{"compound": "Co₄Pt₃", "space_group": "Imm2", "method": "PBEsol", "magnetization M [μB/atom]": 1.15}
{"compound": "FeIr₄In₃", "space_group": "P4/mmm", "system": "in the unit cell of FeIr₄Al₃", "method": "HSE06", "electronic density of states near the Fermi level (within about 0.2 eV) [states/eV per atom]": 0.267, "spin polarization ratio near the Fermi energy [%]": -39.70, "elastic stiffness coefficient c11 [GPa]": 676.2, "elastic stiffness coefficient c12 [GPa]": 230.2, "elastic stiffness coefficient c13 [GPa]": 422.4, "elastic stiffness coefficient c33 [GPa]": 460.0}
{"compound": "Pb₂Mg₃S₄Se", "space_group": "R3m", "method": "r2SCAN", "CBM effective mass [m_e]": 0.81}
{"compound": "ordered Ba₀.₅Sr₀.₅Cl₂", "space_group": "P4/mmm", "method": "HSE06+BSE", "BSE refractive index at 589 nm": 1.857}
{"compound": "C₃Cl₃N₃", "space_group": "C2/c", "method": "LDA", "calculated VBM–CBM gap [eV]": 3.54}
{"compound": "Ba₃BiO", "space_group": "Pm3̄m", "method": "WC", "electronic density of states near the Fermi level (within about 0.2 eV) [states/eV per atom]": 0.472}
{"compound": "La2Sc3GaN6", "space_group": "Pm", "system": "on the lattice of Y2Sc3GaN6", "method": "PBEsol", "remark": "doubtful: the gap is so narrow that the bands may be crossed or inverted", "calculated smallest direct gap [eV]": 0.116}
{"compound": "AgCo₂Cu₂Al₅", "space_group": "C2/m", "method": "PBEsol", "electronic density of states near the Fermi level (within about 0.2 eV) [states/eV per atom]": 0.453}
{"compound": "Ca3SiO", "space_group": "Pm-3m", "method": "PBEsol", "ΔEf [eV atom⁻¹]": -1.55}
{"compound": "TlNiGaF₆", "space_group": "P312", "method": "optB88-vdW", "ΔEf [eV atom⁻¹]": -2.41}
{"compound": "Ru₅RhPt₂", "space_group": "P3m1", "method": "r2SCAN", "electronic density of states near the Fermi level (within about 0.2 eV) [states/eV per atom]": 0.980}
{"compound": "bismuth oxyselenide", "space_group": "I4/mmm", "method": "PBEsol", "CBM effective mass [m_e]": 0.16, "lab value": "electron mass = 0.17 m_e (tetragonal anti-ThCr2Si2 type, single crystal, in the basal plane, Shubnikov-de Haas)"}